CuNb$_{2}$ [P6$_{3}$/mmc, no. 194] (at 5 GPa) was studied in DFT-PBEsol, where its density of states within about 0.2 eV of the Fermi level equals 0.873 states/eV per atom.
AgCrHf$_{2}$ [P4/mmm, no. 123] was studied in DFT-PBEsol, where its elastic constant C13 equals 117.0 GPa, its elastic constant C33 equals 150.7 GPa, its elastic constant C44 equals 51.36 GPa, its Poisson's ratio (Hill average) equals 0.366, its longitudinal speed of sound in a polycrystal equals 3.936 km/s and its transverse speed of sound in a polycrystal equals 1.810 km/s.
Within LAK, P$_{2}$Se$_{6}$Sn$_{3}$ [P$\bar{3}$, no. 147] (remark: doubtful: it includes the strain energy of another functional's geometry) is found to have a formation energy of -0.15 eV per atom.
Within DFT-PBEsol, WCo2Cu [I4/mmm] is found to have a formation energy of 0.02 eV per atom.
Within r2SCAN+D3(BJ), C$_{28}$H$_{18}$N$_{2}$O$_{2}$ [P2$_{1}$/c, no. 14] is found to have a volume of 9.2 Å³ per atom. In the lab, C28H18N2O2 (P21/c) shows a volume of 9.75 Å³/atom (296 K, diffraction).
Within MACE-MPA-0+D3(BJ) (machine-learned potential), RbKCdO2 [I4mm] (+1.5% biaxial strain in the (001) plane) is found to have an energy relative to the unstrained cell of 1.425 meV/atom and a mean in-plane stress, positive in tension of 0.627 GPa.
CaFe2C2 [I4/mmm] (at 4 GPa) was studied in DFT-PBEsol, where its volume equals 11.3 Å³ per atom.
Ga4Al3As3Sb4 [R3m] was studied in DFT-r2SCAN, where its formation energy equals -0.32 eV per atom.
Pb$_{3}$S$_{4}$Se$_{2}$Sn$_{3}$ [P3m1, no. 156] (-3% uniaxial strain along [11-20], other dimensions held) was studied in DFT-HSE06, where its theoretical smallest direct gap equals 0.364 eV, its energy relative to the unstrained cell equals 7.078 meV/atom and its uniaxial stress, positive in tension equals -2.890 GPa.
CuIn$_{2}$MnPt$_{2}$Ti$_{2}$ [P$\bar{4}$m2, no. 115] (on the lattice of Ti2MnPt2CuAl2) was studied in DFT-HSE06, where its density of states within about 0.2 eV of the Fermi level equals 0.133 states/eV per atom.
Within EAM (force field), ZrCo5 [F-43m] is found to have a shear modulus (Hill average) of 64.21 GPa, a Young's modulus (Hill average) of 172.3 GPa, an elastic constant C11 of 245.2 GPa, an elastic constant C12 of 149.3 GPa, an elastic constant C44 of 78.04 GPa and a Poisson's ratio (Hill average) of 0.342.
SiSTe [P2/m] was studied in rVV10, where its bulk modulus equals 37 GPa.
MnTiW [I4mm, no. 107] (+2% biaxial strain in the (110) plane) was studied in DFT-PBEsol, where its theoretical band gap equals 0.00 eV.
Au$_{2}$Ba [P6/mmm, no. 191] was studied in OFR2, where its density of states within about 0.2 eV of the Fermi level equals 0.319 states/eV per atom and its mean Fermi velocity equals 6.753 10⁵ m/s.
Within PET-MAD-S 1.6 (machine-learned potential), Ge$_{4}$Pb$_{5}$Si$_{7}$ [Pm, no. 6] is found to have a volume of 26.3 Å³ per atom.
Within SevenNet-0 (machine-learned potential), Mg$_{2}$O$_{8}$Si$_{2}$Sn [C2/m, no. 12] is found to have a formation energy of -2.41 eV per atom.
Within PBEsol+DMFT, B$_{3}$Nb [R$\bar{3}$m, no. 166] is found to have a largest lasting moment of a d shell in the paramagnet of 0.000 μB, a largest instantaneous moment of a d shell of 1.680 μB and a mass enhancement of the quasiparticles of 1.059.
Within PBEsol+DMFT, MnPt$_{2}$Zr [Pmmm, no. 47] (+1% biaxial strain in the (001) plane) (remark: not the ground state) is found to have a theoretical band gap of 0.00 eV.
Fe$_{4}$MoTa [P$\bar{3}$m1, no. 164] was studied in DFT-PBEsol (remark: doubtful), where its net magnetic moment equals 0.31 μB per atom.
FePbSi [Ima2, no. 46] was studied in MACE-MPA-0 (machine-learned potential) (remark: not the ground state), where its shear modulus (Hill average) equals 33.07 GPa, its Young's modulus (Hill average) equals 88.23 GPa, its Poisson's ratio (Hill average) equals 0.334, its longitudinal speed of sound in a polycrystal equals 3.774 km/s, its transverse speed of sound in a polycrystal equals 1.883 km/s and its elastic Debye temperature equals 243.3 K.
Within MACE-MPA-0 (machine-learned potential), Co$_{8}$ScZr$_{3}$ [R3m, no. 160] is found to have an elastic constant C44 of 41.70 GPa, a Poisson's ratio (Hill average) of 0.369, a longitudinal speed of sound in a polycrystal of 5.280 km/s, a transverse speed of sound in a polycrystal of 2.404 km/s and an elastic Debye temperature of 336.1 K.
Within DFT-r2SCAN, CoIn$_{3}$Pt$_{2}$ [P$\bar{3}$m1, no. 164] (remark: doubtful) is found to have an orbital moment of the most magnetic element of 0.062 μB.
FeCoMnNi [P2/m] was studied in DFT-PBEsol (remark: not the ground state), where its net magnetic moment equals 1.01 μB per atom. Measurements on FeCoMnNi (fcc, Fm-3m) find a saturation moment per atom of 0.19 μB (as-cast, not at 0 K).
Ca$_{2}$I$_{6}$Pb [P$\bar{3}$1m, no. 162] was studied in PET-OMat-S+D3(BJ) (machine-learned potential), where its bulk modulus equals 14 GPa.
GeSe$_{2}$Sn [Pm, no. 6] (+1.5% uniaxial strain along [010], other dimensions held) was studied in rev-vdW-DF2, where its theoretical smallest direct gap equals 0.720 eV.
A sheet of As4S3Te3 (-3% biaxial strain in its plane) was studied in DFT-PBEsol, where its energy relative to the unstrained cell equals 10.23 meV/atom and its mean in-plane stress, positive in tension equals -2.075 N/m.
Within OFR2, beta-FeSi$_{2}$ is found to have a theoretical smallest direct gap of 0.905 eV. In experiments on FeSi2 (Cmce), the smallest direct gap is 0.87 eV (β, single crystal, 300 K, p-type, from fit to temperature dependence, optical absorption).
NbSnTaTe$_{6}$ [Cm, no. 8] was studied in r2SCAN+rVV10, where its mean distance from the Sn site to its 4 nearest neighbours equals 3.101 Å.
CdHg$_{3}$Te$_{4}$ [I$\bar{4}$2m, no. 121] was studied in DFT (LDA), where its formation energy equals -0.21 eV per atom.
Within DFT-r2SCAN, As$_{2}$Be$_{2}$Ge$_{2}$PSb [Pm, no. 6] (P1 order with 50% unlike pairs) is found to have a volume of 20.5 Å³ per atom.
Within DFT-HSE06, Al$_{2}$AsB$_{2}$P$_{3}$ [P3m1, no. 156] is found to have an elastic Debye temperature of 617.0 K.
CaTlSn4 [Immm] was studied in DFT-r2SCAN, where its volume equals 27.7 Å³ per atom.